Within DFT-PBE, ordered Mg0.5Zn0.5F2 [Cmmm] is found to have a V/N of 12 Å³ per atom. HfTi3O8 [P2/m] was studied in DFT-PBE, where its V/N equals 11 Å³ per atom. Fe2CoPdNi4 [Pmmm] was studied in PET-OMat-S (machine-learned potential), where its V/N equals 12 Å³ per atom. Within DFT-PBE, SiO2 [C2] (at 2.5 GPa) is found to have a V/N of 17 Å³ per atom. When SiO2 (P3221) at ambient pressure is measured, the volume is 12.54 Å³/atom (diffraction).